Calculated properties

With PET-MAD-S 1.6 (machine-learned potential), we obtain for Al<sub>7</sub>PAs<sub>6</sub> (#146) (remark: without LO-TO splitting) a top optical phonon of 404 cm-1.
Calculations on Sr<sub>2</sub>PbTi<sub>3</sub>O<sub>9</sub> (#123) (+1% biaxial strain in (001), no Poisson relaxation) with DFT-PBE (remark: doubtful: the result may have an error that comes from the set-up or the analysis) yield a mean electron mass of 0.65 m_e.
Calculations on BaRu<sub>2</sub>Bi<sub>2</sub> (#139) with MACE-MPA-0 (machine-learned potential) yield an energy of formation of -0.09 eV/atom.
Calculations on MgO<sub>2</sub> (#166) with DFT-PBE yield a density of 3.004 g/cm³, a mean distance to the nearest neighbour of 1.699 Å, a lattice constant a of 3.208 Å, a lattice constant c of 10.48 Å and a shortest distance from Mg to another atom of 2.104 Å. Experiment gives MgO2 (Pa-3) a density of 3.3 g/cm³.
Calculations on BaSrPb<sub>2</sub>O<sub>6</sub> (#225) with MACE-MPA-0 (machine-learned potential) yield a volume of 16.1 Å³/atom.
With MACE-MPA-0 (machine-learned potential), we obtain for B<sub>3</sub>N<sub>2</sub>P (#194) (remark: doubtful: it includes the strain energy of another functional's geometry) an energy of formation of -0.13 eV/atom.
Calculations on B2 RuTa with WC yield a density of states within about 0.2 eV of the Fermi level of 1.491 states/eV per atom and a mean Fermi velocity of 3.488 10⁵ m/s.
With DFT-PBEsol, we obtain for FeCo<sub>2</sub>Ni<sub>4</sub>Au (#25) (+2% biaxial strain in (100), no Poisson relaxation) a mean distance to the nearest neighbour of 2.486 Å, a shortest distance from Ni to its first shell of neighbours of 2.452 Å and a longest distance from Ni to its first shell of neighbours of 2.691 Å.
Calculations on In8Te3Se3S2 (P3m1) with PBE+D3(BJ) yield an energy of formation of -0.40 eV/atom.
With DFT-PBE, we obtain for Na2TiO3 (C2/c) (+1% uniaxial strain along [001]) (remark: doubtful) a mean electron mass of 2.77 m_e.
With DFT-r2SCAN, we obtain for InGa<sub>2</sub>Al<sub>3</sub>Sb<sub>6</sub> (#6) an energy of formation of -0.24 eV/atom.
Calculations on Li<sub>3</sub>Cr<sub>2</sub>Fe<sub>2</sub>O<sub>8</sub> (#12) with PBE+U yield a lattice constant a of 10.26 Å, a lattice constant b of 5.972 Å, a lattice constant c of 5.940 Å and a β of the conventional cell of 125.1 °.
With PBE+D3, we obtain for MgZnSn2O6 (R3) (-2% biaxial strain in the (0001) plane) an energy relative to the unstrained cell of 10.07 meV/atom and a mean in-plane stress, positive in tension of -6.942 GPa.
Calculations on MgGeP2 (I-42d) with DFT-PBEsol yield a density of 3.010 g/cm³, a mean distance to the nearest neighbour of 2.380 Å, a lattice constant a of 5.767 Å, a lattice constant c of 10.54 Å and a mean distance from the Mg site to its 4 nearest neighbours of 2.535 Å. In the lab, MgGeP2 (sphalerite, F-43m) shows a density of 2.92 g/cm³ (298 K, X-ray).
With PBE+SOC, we obtain for L12 AgAu<sub>3</sub> (#221) ((001)-plane biaxial strain: +1%) a density of states within about 0.2 eV of the Fermi level of 0.276 states/eV per atom, a mean Fermi velocity of 9.295 10⁵ m/s, an energy relative to the unstrained cell of 1.247 meV/atom and a mean in-plane stress, positive in tension of 0.994 GPa.
With DFT-PBEsol, we obtain for GeSb<sub>2</sub>Te<sub>4</sub> (#166) (uniaxial [1-100] strain of +2%, laterally clamped) (remark: doubtful) a density of states within about 0.2 eV of the Fermi level of 0.330 states/eV per atom.
Calculations on SrSnO<sub>3</sub> (#221) (P = 20 GPa) with PET-OMat-S (machine-learned potential) yield a volume of 12.5 Å³/atom. Experimentally, SrSnO3 (Pnma) at ambient pressure has a volume of 13.07 Å³/atom (diffraction).
With DFT-PBEsol, we obtain for SrCu<sub>2</sub>Ge<sub>2</sub> (#139) a resistivity times mean free path, ρλ (along c) of 10.05 10⁻¹⁶ Ω m².
Calculations on 4H-Si with DFT-PBEsol yield a lowest optical phonon at the zone centre (negative if imaginary) of 83.78 cm⁻¹.
With DFT-PBE, we obtain for Ag<sub>2</sub>MnSnS<sub>4</sub> (#121) (remark: doubtful) a density of states within about 0.2 eV of the Fermi level of 0.074 states/eV per atom and a spin polarisation near the Fermi level of 19.87 %.
Calculations on NbWAl10 (P312) (+0.75% biaxial strain in the (0001) plane) with MACE-MPA-0 (machine-learned potential) yield a volume of 15.6 Å³/atom.
With MACE-MPA-0 (machine-learned potential), we obtain for VNbN<sub>2</sub> (#156) (remark: doubtful: it relaxed to a cell whose proportions differ from the given one's by over 8%) an elastic constant C44 of 40.45 GPa, a Poisson's ratio (Hill average) of 0.403, a longitudinal speed of sound in a polycrystal of 6.133 km/s, a transverse speed of sound in a polycrystal of 2.475 km/s and an elastic Debye temperature of 365.8 K.
With optB88-vdW, we obtain for CuAu-ordered InGaSb<sub>2</sub> a volume of 33.5 Å³/atom.
Calculations on Ti<sub>2</sub>CuAl (#47) with EAM (force field) (remark: doubtful: it relaxed to a cell whose proportions differ from the given one's by over 8%; without LO-TO splitting) yield a top optical phonon of 297 cm-1.